Calculated properties

Calculations on Hg_Ga (site 1 of 2) in monoclinic ordered In₀.₃₇₅Ga₀.₂₅Al₀.₃₇₅P in Cm (1 out of 4) with r2SCAN meta-GGA yield a lattice constant a of 26.32 Å, a lattice constant b of 3.995 Å, a lattice constant c of 6.892 Å, a mean distance from the doped site to its 4 nearest neighbours of 2.529 Å and a change in volume per atom of 1.232 %.

With r2SCAN meta-GGA, we obtain for neutral Seᵢ in monoclinic ordered Hf₀.₅Ti₀.₅Se₁.₅Te₀.₅ in P2₁/m (24-atom supercell, referenced to the pure elements) (remark: doubtful: it includes the strain energy of another functional's geometry) a formation energy of 1.61 eV.

Calculations on neutral Mg_Y in hexagonal Mg₃Y₃AgCuZn in P6̄ (27-site supercell) with r2SCAN meta-GGA yield a density of states within about 0.4 eV of the Fermi level of 0.723 states/eV per atom.

With r2SCAN meta-GGA, we obtain for trigonal LiRhSe₂ in P3̄m1 a formation energy of -0.88 eV per atom.

With HSE06 hybrid DFT, we obtain for the (1 0 0) facet of tetragonal CoPtCu in I4mm (6.7 Å thick layer) a work function of 4.37 eV.

With PET-OMat-S+D3(BJ) (machine-learned potential), we obtain for a 2D sheet of monoclinic Bi₂Sb₄S₃Te₆ in Cm (1 ML) a cleavage energy of 0.37 J/m².

Calculations on the (0 1 0) facet of monoclinic BaAgBiTe₃ in P2₁/m (6.8 Å thick layer) with HSE06 hybrid DFT yield an ionization energy of 4.84 eV.

With SevenNet-l3i5 (machine-learned potential), we obtain for neutral V_Ti in monoclinic Zr₂TiC₂ in C2/m (30-atom supercell, referenced to the pure elements) a formation energy of 3.76 eV.

With DFT (PBEsol), we obtain for a neutral O vacancy (next to 1 In, 1 Ir and 1 Sc) in Sc2IrInO8 in Cmmm (24-atom cell, from the pure elements) a formation energy of 2.06 eV.

Calculations on the (1 1 0) facet of cubic MgCe in Pm3̄m (8.0 Å thick layer) with DFT (PBEsol) yield a work function of 3.30 eV.

With HSE06 hybrid DFT, we obtain for KTaO3 in C2/c a formation energy of -2.64 eV per atom. Experimentally, KTaO3 (perovskite, Pm-3m) has a formation enthalpy of -1408 kJ/mol (powder, calorimetry).

With DFT (PBEsol), we obtain for the (100) surface of Nb2W2Mo3 in C2/m (5.0 Å film) a surface energy of 3.37 J/m².